Calculated properties

PBEsol predicts that Mn2Al3Ga3 [No. 21] (-1.2% (001) biaxial strain) has a volume of 13.5 Å³/atom. HSE06 gives HfTi3C3Si [No. 160] a volume of 12.1 Å³/atom. r²SCAN gives double perovskite LiLa2RuO6 (+2.4% (001) biaxial strain) a net magnetic moment of 0.30 μB/atom. HSE06 predicts that monoclinic FeNbO4 [P2/c] has a net magnetic moment of 0.83 μB/atom. LDA gives TiFe4In [No. 216] (remark: doubtful) a bulk modulus of 205 GPa. Measurements on unstrained NaUO4 (R-3m) find a volume of 13.28 Å³/atom (diffraction). rVV10+SOC gives NaUO4 [No. 166] (+3.6% (0001) biaxial strain) a volume of 13.9 Å³/atom. PET-OMat-S (machine-learned potential) gives Ba2Mg4GaSn3 [No. 115] ([001] axis strained uniaxially by +1.5%) an energy relative to the unstrained cell of 0.926 meV/atom and a uniaxial stress, positive in tension of 0.712 GPa. LDA predicts that Mo3RuIrPt [Amm2] (+2.4% uniaxial strain along [001]) has a density of states within about 0.4 eV of the Fermi level of 0.810 states/eV per atom. HSE06 predicts that MgRu2CoC [P4/mmm] has a calculated band gap of 0.00 eV. rev-vdW-DF2 predicts that Bi3SbSeTe5 [R3m] has a calculated smallest direct gap of 0.231 eV. Measurements on unstrained Mg3BN3 (P63/mmc) find a volume of 12.46 Å³/atom (diffraction). PET-MAD-S 1.6 (machine-learned potential) gives Mg3BN3 (magnesium boron nitride) [No. 123] (+0.75% (100) biaxial strain) a volume of 10.8 Å³/atom. PBEsol+DMFT predicts that Ni3Zn3Ga2 [No. 47] has a largest lasting moment of a d shell in the paramagnet of 0.059 μB, a largest instantaneous moment of a d shell of 0.939 μB and a mass enhancement of the quasiparticles of 1.204.